Simulation summary

We ran HSE06 on C28H18N6 (P-1) and found that its calculated energy band gap is 0.59 eV.

When RhClF8 (P-1, #2) is calculated with HSE06, the calculated energy band gap is 2.00 eV.

We ran HSE06 on NaLiCl2 (P4/mmm, #123) and found that its calculated energy band gap is 6.95 eV.

Experiment gives Sr2Fe2O5 (Ima2) a band gap of 2.0 eV (film, optical transmission edge). We ran HSE06 on Sr2Fe2O5 (Pbcm, #57) and found that its calculated energy band gap is 3.25 eV.